According to rVV10, C$_{3}$H$_{7}$NO$_{2}$Se in P2$_{1}$2$_{1}$2$_{1}$ has a theoretical smallest valence-to-conduction band gap at the same k-point of 4.002 eV. At the LDA level, Nb2Ge in I4/mmm shows a theoretical E$_{gap}$ of 0.00 eV. In experiments on Nb2Ge (phase not stated), the band gap is 0 eV (a metal, no gap). According to non-SCC DFTB (tight binding), SiO2 in P212121 (-0.5% biaxial strain in the (001) plane) has an atomic volume of 13.4 A^3/atom. Experimentally, unstrained SiO2 (P212121) has a volume of 15.57 Å³/atom (diffraction). At the r2SCAN level, ordered Ta$_{2.5}$Nb$_{2.5}$Mn in Pmm2 (Pmm2 order with 34% unlike pairs) shows an atomic volume of 16.8 A^3/atom. According to PBEsol, MgLi$_{2}$SiS$_{4}$ in I-42m has a formation energy per atom of -1.17 eV/atom. According to HSE06, YZrPt$_{6}$ in P4/mmm has an atomic volume of 16.6 A^3/atom. According to PBEsol, LaPtGe$_{2}$ in Cmcm (+3.6% uniaxial strain along [010]) has an atomic volume of 20.8 A^3/atom. At the LDA level, BaAg$_{2}$IrF$_{8}$ in P2/m (remark: doubtful: it includes the strain energy of another functional's geometry) shows a formation energy per atom of -2.22 eV/atom.